Calculated properties

Formula & Symmetry & System & lab value & Method & Average volume per atom [Å3/atom] \\
\hline
calcium copper oxide CaCu$_2$O$_3$ & Cmmm & - & - & MACE-MPA-0 (machine-learned potential) & 12.2 \\
ilmenite-type sodium niobate & - & biaxially strained by +2% in the (0001) plane & unstrained NaNbO3 (R-3): volume = 12.83 Å³/atom (diffraction) & r²SCAN & 13.2 \\
ordered In$_{0.25}$Ga$_{0.75}$Sb & Pm & - & - & HSE06 & 30.4 \\
potassium mercury oxide K$_6$Hg$_3$O & C2/m & at a pressure of 2 GPa & - & HSE06 & 32.9 \\
K$_2$CdSiSe$_4$ & I-42m & - & - & HSEsol & 31.3 \\
ordered AlSb$_{0.75}$As$_{0.25}$ & R-3m & at a pressure of 3 GPa & - & PBEsol & 20.9 \\
Mo2W2Se7S & Cm & - & - & r²SCAN+D3(BJ) & 20.2 \\
LaInS2 & R-3m & - & - & HSE03 & 29.1 \\
ScNaSSe & R3m & - & - & PBEsol & 23.4 \\
MgMoRu2 & P4/mmm & - & - & PET-OMat-S (machine-learned potential) & 15.0 \\
titanium niobium antimonide Ti$_2$NbSb & Ama2 & - & - & PBEsol & 17.4 \\
cesium tin antimonide Cs$_2$SnSb$_2$ & Ibam & - & - & r²SCAN & 48.1 \\
ordered In$_{0.5}$Ga$_{0.5}$Sb & P4/nmm & - & - & HISS & 26.0 \\
copper iridium germanide Cu$_3$Ir$_4$Ge$_2$ & P-3m1 & - & - & r²SCAN+SOC & 13.3 \\
ZnSnPAs & R3m & - & - & MACE-MPA-0 (machine-learned potential) & 24.9 \\
magnesium zinc oxide Mg$_5$ZnO$_6$ & P-3m1 & at a pressure of 5 GPa & - & r²SCAN & 9.1 \\